Simulation summary

crystal & space group & system & theory & volume [Å³ per atom] & observed \\
\hline
SiC & P3m1 & - & PET-OMat-S (machine-learned potential) & 10 & SiC (24-layer polytype, R3m): volume = 10.37 Å³/atom (diffraction) \\
La2InGa3Al4 & Amm2 & -1.6% uniaxial strain along [001] & HSE12s & 21 & - \\
NiCuTe & F-43m & at 15 GPa & TM & 15 & - \\
GaAl2P3 & P3m1 & at 1.5 GPa & GFN1-xTB (tight binding) & 21 & - \\
MgCdZn3Se5 & Imm2 & - & r²SCAN+rVV10 & 24 & - \\
RhAg & P-3m1 & - & MACE-MPA-0 (machine-learned potential) & 16 & - \\
t-Se & - & -0.75% biaxial strain in the (10-10) plane & r²SCAN+D4 & 27 & unstrained Se (P3221): volume = 27.10 Å³/atom (diffraction) \\
B3 BeS & - & - & MACE-MPA-0 (machine-learned potential) & 14 & - \\